Computed values

* Cs2AgInCl6 double perovskite [Fm-3m]: r2SCAN+D4 formation energy -1.72 eV per atom
* L12 Cu₃Au [Pm-3m]: r²SCAN longitudinal speed of sound 4.30 km/s
* rock-salt NaF [Fm-3m]: AM05 lattice constant a 4.683 Å; vs observed: a = 4.62 Å (298 K, x-ray diffraction)
* cubic sodium chlorate: revPBE volume 16.5 Å³ per atom; vs observed: volume = 14.12 Å³/atom (diffraction)
* ferrosilite (ferrous metasilicate) [Pbca]: B3LYP spin moment of Fe 3.49 μB
* columbite nickel niobate: GGA-PBEsol spin moment of Ni 1.49 μB
* α-gallium(II) telluride: r²SCAN formation energy -0.44 eV per atom; vs observed: formation enthalpy = -78 kJ/mol (298 K, calorimetry)
* Heusler Co₂TiSn: B3LYP spin moment of Co 1.45 μB, spin moment of Ti 0.50 μB; vs observed: ordered moment = 1.03 μB (for Co, Moment per Co)
* Sr₅Nb₄O₁₅ [P-3c1]: r2SCAN+rVV10 lattice constant a 5.656 Å, lattice constant c 22.822 Å; vs observed: a = 5.666, c = 22.968 Å (293 K, diffraction)
* rock-salt CaO [Fm-3m]: optB88-vdW longitudinal speed of sound 8.09 km/s, transverse speed of sound 4.87 km/s, Debye temperature 669 K; vs observed: longitudinal speed of sound = 8.155 km/s (rock salt, 298 K, Hill average of single-crystal constants, ultrasonic pulse), transverse speed of sound = 4.739 km/s (rock salt, 273 K, Hill average of single-crystal constants, ultrasonic pulse), Debye temperature = 654 K (lime, from elastic constants)
* double perovskite Ba₂CoWO₆: GGA-PBEsol lattice constant a 8.016 Å; vs observed: a = 8.108 Å (diffraction)
* BaAl4Se7 [Pc], on the r2SCAN+rVV10 structure: B3LYP calculated band gap 3.84 eV
* scheelite-type lead(II) tungstate: r²SCAN electronic permittivity 4.57; vs observed: electronic permittivity = 4.3 (single crystal, in the basal plane, 293 K, infrared reflectivity oscillator fit)
* La3LuSe6 [Pnnm]: r2SCAN0 lattice constant a 14.746 Å, lattice constant b 17.739 Å, lattice constant c 4.180 Å; vs observed: a = 14.62, b = 17.574, c = 4.154 Å (193 K, diffraction, on the paper's own axes)
* CoS₂ (cobalt disulfide) [Pa-3]: PBE+U spin moment of Co 1.24 μB; vs observed: ordered moment = 0.882 μB (pyrite type, single crystal, for Co, 20 K, unpolarised neutron diffraction)
* orthorhombic strontium plumbate [Pnma]: MS2 lattice constant a 6.034 Å, lattice constant b 8.353 Å, lattice constant c 5.875 Å; vs observed: a = 5.955 Å (298 K, powder XRD, on the paper's own axes)
* NaV₂O₄ [C2/c]: LAK spin moment of V 1.17 μB
* cesium silver bismuth chloride double perovskite: PBE+D3 calculated band gap 1.77 eV; vs observed: band gap = 2.77 eV (elpasolite (double perovskite), powder, indirect)
* CaIrO₃ (calcium iridate) [Cmcm]: r²SCAN formation energy -1.91 eV per atom
* FeBr₂ (ferrous bromide) [P-3m1]: OFR2 formation energy -0.52 eV per atom; vs observed: formation enthalpy = -0.867 eV/atom (298 K)
* BaEr₂ZnO₅ [Pnma]: RPBE volume 14.3 Å³ per atom; vs observed: volume = 13.72 Å³/atom (diffraction)
* NaMnF₃ (sodium manganese trifluoride) [Pnma]: LDA elastic constant C33 103 GPa, elastic constant C44 20.3 GPa, elastic constant C66 27.8 GPa
* tetragonal pentatantalum trisilicide: LDA volume 15.3 Å³ per atom; vs observed: volume = 15.76 Å³/atom (diffraction)
* xenotime YPO4 [I41/amd]: BLYP (remark: the highest polar mode's) TO phonon at Γ 987 cm⁻¹